Computed values

[DFT (r2SCAN)] hexagonal Laves phase LuOs₂ (remark: metallic, and in good metals electrons carry most of the heat): B/G ratio = 4.03, longitudinal elastic wave velocity (v_l) = 4.23 km s⁻¹, transverse elastic wave velocity v_t = 1.82 km s⁻¹, average sound speed v_avg = 2.06 km s⁻¹, θ_Debye = 237 K, minimal lattice thermal conductivity (k_min) = 0.66 W/(m K) [lab value: Debye temperature 270 K (hexagonal Laves C14, MgZn2-type, calorimetric, low-temperature heat capacity)]
[DFT (r2SCAN)] Y₂Co₃Si₅ in C2/c (remark: metallic, and in good metals electrons carry most of the heat): B/G ratio = 1.58, longitudinal elastic wave velocity (v_l) = 6.97 km s⁻¹, transverse elastic wave velocity v_t = 4.08 km s⁻¹, average sound speed v_avg = 4.53 km s⁻¹, θ_Debye = 551 K, minimal lattice thermal conductivity (k_min) = 1.4 W/(m K)
[DFT (r2SCAN)] YbRhIn5 in P4/mmm (remark: metallic, and in good metals electrons carry most of the heat): B/G ratio = 1.86, longitudinal elastic wave velocity (v_l) = 3.72 km s⁻¹, transverse elastic wave velocity v_t = 2.09 km s⁻¹, average sound speed v_avg = 2.32 km s⁻¹, θ_Debye = 244 K, minimal lattice thermal conductivity (k_min) = 0.55 W/(m K)
[r2SCAN+U] FeAlCrO₄ in C2/c: B/G ratio = 2.46, longitudinal elastic wave velocity (v_l) = 8.08 km s⁻¹, transverse elastic wave velocity v_t = 4.15 km s⁻¹, average sound speed v_avg = 4.65 km s⁻¹, θ_Debye = 640 K, minimal lattice thermal conductivity (k_min) = 2.0 W/(m K)
[DFT (r2SCAN)] ScSnO₂F in P4mm: B/G ratio = 1.86, longitudinal elastic wave velocity (v_l) = 4.42 km s⁻¹, transverse elastic wave velocity v_t = 2.47 km s⁻¹, average sound speed v_avg = 2.75 km s⁻¹, θ_Debye = 334 K, minimal lattice thermal conductivity (k_min) = 0.87 W/(m K)
[r2SCAN+rVV10] Ba₂Sc₂Bi₂P in I4/mmm (remark: metallic, and in good metals electrons carry most of the heat): B/G ratio = 1.65, longitudinal elastic wave velocity (v_l) = 3.64 km s⁻¹, transverse elastic wave velocity v_t = 2.11 km s⁻¹, average sound speed v_avg = 2.34 km s⁻¹, θ_Debye = 219 K, minimal lattice thermal conductivity (k_min) = 0.43 W/(m K)
[r2SCAN+rVV10] Sr2AlSiP in P21/m: B/G ratio = 1.69, longitudinal elastic wave velocity (v_l) = 4.83 km s⁻¹, transverse elastic wave velocity v_t = 2.78 km s⁻¹, average sound speed v_avg = 3.09 km s⁻¹, θ_Debye = 302 K, minimal lattice thermal conductivity (k_min) = 0.62 W/(m K)
[DFT (r2SCAN)] barium fluorozirconate in P2₁/c: B/G ratio = 2.93, longitudinal elastic wave velocity (v_l) = 3.92 km s⁻¹, transverse elastic wave velocity v_t = 1.90 km s⁻¹, average sound speed v_avg = 2.13 km s⁻¹, θ_Debye = 262 K, minimal lattice thermal conductivity (k_min) = 0.73 W/(m K)